sudovikovite (platinum diselenide) by DFT-LDA → cell volume per atom 19.2 Å^3/atom [experiment: volume = 20.18 Å³/atom (diffraction)]
trigonal Zn2HgS2Te in P3m1 by PET-OMAD-S (machine-learned potential) → cell volume per atom 23.6 Å^3/atom
hexagonal Ti4AlN3 in P63/mmc, uniaxial strain ε = +3% along [0001] by DFT (PBEsol) → total energy per atom referenced to zero strain 10.09 meV atom⁻¹, uniaxial stress (+ tensile, − compressive) 9.967 GPa
TiTaCN in Cm by DFT (PBEsol) → enthalpy of formation -1.22 eV/atom
La3YO6 in P3m1 by HSEsol → computed smallest valence-to-conduction band gap at the same k-point 5.458 eV
tetragonal LiMgBi in P4/nmm by optB88-vdW → lowest optical-branch frequency at the BZ center (negative for an imaginary mode) 50.72 cm⁻¹
tetragonal ZrTaC2 in P4/mmm by WC → density of states N(E) averaged over approximately EF ± 0.2 eV 0.290 states/eV per atom, average Fermi velocity 7.335 10⁵ m/s
tetragonal Li3Ti8O16 in P-4m2, uniaxial strain ε = +3% along [001] by DFT (PBEsol) → cell volume per atom 10.9 Å^3/atom
monoclinic K3TaNb2O9 in Cm, under biaxial strain of +2% in the (001) plane by DFT (PBEsol) (remark: doubtful) → directional harmonic mean hole mass ⟨1/mh*⟩⁻¹ 1.624 m₀
anti-CdCl2-type Cs2O in R-3m, +1.2% biaxial strain in the (0001) plane by r2SCAN meta-GGA → lowest optical-branch frequency at the BZ center (negative for an imaginary mode) 51.03 cm⁻¹, one-third of the trace of the high-frequency dielectric tensor 3.996, direction-averaged n(0) 1.999
rhombohedral Ni2Cu3Al2 in R3m by PET-OMat-S (machine-learned potential) → enthalpy of formation -0.13 eV/atom
monoclinic HfZrTi2Si8 in Cm by r2SCAN meta-GGA → density of states N(E) averaged over approximately EF ± 0.4 eV 0.246 states/eV per atom
beta-lead dioxide, uniaxial strain ε = -0.8% along [110] by DFT (PBE) (remark: without LO-TO splitting) → highest-frequency Γ mode without LO–TO splitting 587 cm⁻¹ [experiment: unstrained PbO2 (P42/mnm): highest zone-centre phonon = 653 cm⁻¹ (Raman)]
SnSb2S2Te2, sheet, -1% biaxial strain in its plane by DFT (PBEsol) (remark: without LO-TO splitting) → highest-frequency Γ mode without LO–TO splitting 238 cm⁻¹
tetragonal CSi9 in I-4 by PET-OMat-S (machine-learned potential) → second-order elastic constant C44 83.50 GPa, Poisson's ratio (Voigt–Reuss–Hill average) 0.220, empirically estimated Vickers hardness 10.31 GPa, isotropic aggregate VP 8.800 km/s, aggregate shear-wave velocity VS 5.270 km/s, elastic-constant Debye temperature TD 663.8 K
orthorhombic Cd2Hg3Se2Te3 in Imm2, under biaxial strain of -3% in the (001) plane by PET-OMat-S (machine-learned potential) → cell volume per atom 33.4 Å^3/atom